First-principles data

## ordered Cs1.5K0.5AuAs0.5P0.5 (No. 6), +1% biaxial strain in the (001) plane
r²SCAN results
lowest zone-center optical phonon frequency (negative if imaginary): 30.12 cm-1

## Hf5Sc3In (Fmm2)
r2SCAN+SOC results
remark: doubtful: it includes the strain energy of another functional's geometry
formation energy: -0.04 eV per atom

## η-Mn3N2, +1.5% biaxial strain in the (001) plane
HSE06 results
DOS within ~0.4 eV of EF: 0.148 states/eV per atom
maximum phonon frequency at Γ (simulation cell): 660.4 cm-1
maximum spin magnetic moment on a single atom: 3.955 μB
strain energy: 4.881 meV per atom
avg. in-plane stress (+ = tension): 4.371 GPa
expt.: unstrained Mn3N2 (I4/mmm): ordered moment 3.4 μB (for Mn, 11 K, neutron powder diffraction)

## AgCdInS3 (No. 8)
SCAN+rVV10 results
theoretical direct band gap: 0.499 eV

## Sr2YAgTe4 (No. 10)
HLE16 results
reciprocal of the direction-averaged inverse hole effective mass: 0.626 m_0

## RbAuF6 (R-3m), on the lattice of CsAuF6
r²SCAN results
average nearest-neighbor distance: 2.062 Å

## Pb3SnS2Se2 (No. 65), at 6 GPa
PBEsol results
volume: 24.3 Å^3/atom

## Rb2Na2ThO4 (No. 12)
r²SCAN results
lowest zone-center optical phonon frequency (negative if imaginary): 65.82 cm-1
mean clamped-ion dielectric constant: 3.009
long-wavelength index of refraction (isotropic average): 1.735

## Ag2Cu2TiSe4 (No. 121)
PBEsol results
formation energy: -0.45 eV per atom

## Ag3In (No. 25)
MS-B86bl results
remark: doubtful: the cells may differ in a second way, such as a distortion that only some of them made, so their differences needn't come from the stated change
Fermi-surface average of vF: 10.91 10⁵ m/s

## SiP (P-3m1), -0.5% biaxial strain in the (0001) plane
LDA results
strain energy: 0.584 meV per atom
avg. in-plane stress (+ = tension): -0.953 GPa

## Ti2VB6 (P6/mmm)
r2SCAN-L results
volume: 8.3 Å^3/atom

## In7P3As3Sb (No. 160)
PET-MAD-S 1.6 (machine-learned potential) results
G_VRH: 25.37 GPa
Young's modulus (Voigt–Reuss–Hill average): 66.27 GPa
second-order elastic constant C11: 95.89 GPa
second-order elastic constant C12: 40.15 GPa
second-order elastic constant C13: 33.84 GPa
second-order elastic constant C33: 106.0 GPa

## SrMg2P2 (No. 164)
HSE06 results
theoretical direct band gap: 3.000 eV

## ZnSe (P3m1)
RS-DDH results
theoretical direct band gap: 2.376 eV
expt.: ZnSe (F-43m): band gap 2.8 eV (bulk)

## Al2CS (No. 115)
HSE06 results
theoretical band-gap energy: 1.20 eV

## ordered Sn0.125Si0.875 (No. 25), at 1 GPa
r²SCAN results
cell length a: 3.922 Å
b: 7.863 Å
c: 5.558 Å
mass per unit volume: 3.054 g/cm3
average nearest-neighbor distance: 2.373 Å
shortest Sn–neighbor distance in the first coordination shell: 2.530 Å

## W2NiB2 (Immm)
PBEsol results
DOS within ~0.2 eV of EF: 0.302 states/eV per atom
G_VRH: 208.2 GPa
Young's modulus (Voigt–Reuss–Hill average): 521.0 GPa
ν_VRH: 0.251
polycrystalline longitudinal sound velocity: 6.543 km/s
isotropic aggregate VS: 3.773 km/s

## PbCdSe2 (No. 115)
vdW-DF-C09 results
formation energy: -0.38 eV per atom

## ordered Ba0.5Sr0.5SO4 (No. 164)
PBEsol results
remark: doubtful
reciprocal of the direction-averaged inverse hole effective mass: 2.706 m_0

## Na2InSbI3Br3 (No. 1)
LDA results
mixing energy relative to Na2InSbI6 and Na2InSbBr6 in the R3 structure: 6.648 meV per atom

## SrMgO4 (No. 5)
r²SCAN results
lowest zone-center optical phonon frequency (negative if imaginary): 150.1 cm-1
directionally averaged lattice thermal conductivity κL at 300 K: 3.991 W/(m K)
average lattice thermal conductivity of the isotopically pure crystal at 300 K: 4.000 W/(m K)

## ordered BiSbSTe0.5Se1.5 (No. 8)
rVV10 results
theoretical band-gap energy: 0.32 eV

## KFeF6 (No. 166)
HSE06 results
volume: 14.9 Å^3/atom